crystal, symmetry, case, lab value, theory, remark, vacuum work function [eV]
ordered PtGe0.5Si0.5, -, "film, in (100) orientation,, about 7 Å thick ({110} on the underlying tetragonal axes), with Ti for the outermost Ge", -, PBEsol+SOC, -, 4.55
PtCu3, C2/m, "(010) surface, 8.1 Å film", -, GGA-PBEsol, -, 4.72
MoPt2-type VPt2, -, "(010) facet, 9.4 Å film", -, GGA-PBE, -, 4.43
orthorhombic Pt-Sn compound PtSn4, No. 68, "(001) facet, 6.4 Å film", "PtSn4 (orthorhombic PtSn4, Ccce): work function = 4.7 eV (film, (010) face, photoemission secondary electron cut-off)", GGA-PBEsol, -, 4.26
MgZnSe2, P4/mmm, "(110) surface, 8.2 Å film", -, GGA-PBE, "doubtful: the k-mesh, or the interpolation on it, may be too coarse", 4.98
MnP-type palladium monogermanide, -, "(010) facet, 7.2 Å film", -, GGA-PBEsol, -, 4.59
orthorhombic iron nickel boride (FeNiB2), No. 31, "(100) facet, 4.6 Å film", -, r²SCAN, doubtful, 5.11
copper, -, "film, in (0001) orientation,, about 8 Å thick, with Ru for the outermost Cu", -, GGA-PBE, -, 5.52
MnP-type platinum silicide, -, "(001) facet, 11.9 Å film", PtSi (Pnma): work function = 4.97 eV, vdW-DF-cx, -, 4.73
orthorhombic iron tetraboride, No. 58, "(010) facet, 7.9 Å film", -, r²SCAN, doubtful, 5.71
hcp yttrium, No. 194, "(10-10) facet, 9.3 Å film", "Y (hcp, P63/mmc): work function = 3.1 eV (polycrystal)", r²SCAN, -, 3.37
orthorhombic ordered WGe0.5Si1.5, No. 74, "(001) facet, 8.0 Å film", -, GGA-PBE, -, 4.39
MnAs, Pnma, "(100) surface, 8.1 Å film", -, GGA-PBE, -, 4.76
rhombohedral iron palladium, No. 166, "(11-20) facet, 8.0 Å film", -, GGA-PBEsol, -, 4.57
B20 nickel monosilicide, -, "(001) facet, 6.8 Å film", NiSi (Pnma): work function = 4.82 eV, r²SCAN, -, 4.68
CrAu4, I4/m, "(110) surface, 4.6 Å film", -, GGA-PBE, -, 5.08
V2TaMoC4, C2/m, "(010) surface, 7.5 Å film", -, vdW-DF-cx, -, 4.32
tetragonal Ti-Ag-Cu compound Ti2AgCu, No. 99, "(110) facet, 6.7 Å film", -, LDA, -, 4.50
indium phosphide, -, "film, in (110) orientation,, about 10 Å thick, with Ga for the outermost In", -, GGA-PBE, -, 5.00
Al2Pd3, I4/mmm, "(110) surface, 4.4 Å film", -, GGA-PBE, -, 4.63
orthorhombic Ru-Pt compound RuPt4, No. 71, "(001) facet, 6.9 Å film", -, GGA-PBEsol, -, 4.83
BaPb3, R-3m, "(0001) surface, 5.7 Å film", -, GGA-PBE, -, 2.63
rhombohedral C1 Ge4 Si3, No. 160, "(11-20) facet, 9.4 Å film", -, GGA-PBEsol, -, 4.66
MnCoPtNi, Pmm2, "(110) surface, 4.3 Å film", -, GGA-PBEsol, -, 5.01
monoclinic ordered Hf0.25Ti0.75N, No. 12, "(010) facet, 4.6 Å film", -, GGA-PBEsol, -, 3.32
orthorhombic ordered W0.75Mo0.25, No. 65, "(010) facet, 4.5 Å film", -, GGA-PBE, -, 4.53
monoclinic tantalum tin selenide (TaSnSe4), No. 10, "two-dimensional crystal, 1 layer", -, PBE+D3(BJ), -, 5.30
hexagonal Sc-Cd compound ScCd3, No. 194, "(0001) facet, 9.6 Å film", -, rev-vdW-DF2, -, 4.15
trigonal Br1 P1 V1, No. 156, "two-dimensional crystal, 2 layers", -, PBE+D3(BJ), doubtful, 5.06
orthorhombic titanium vanadium germanide (TiVGe4), No. 22, "(110) facet, 6.4 Å film", -, r²SCAN, -, 4.48
Li-Al compound LiAl3, -, "film, in (111) orientation,, about 12 Å thick", -, r²SCAN+D4, -, 4.03
FeSi-type ruthenium monosilicide, -, "(001) facet, 4.7 Å film", -, GGA-PBEsol, -, 4.71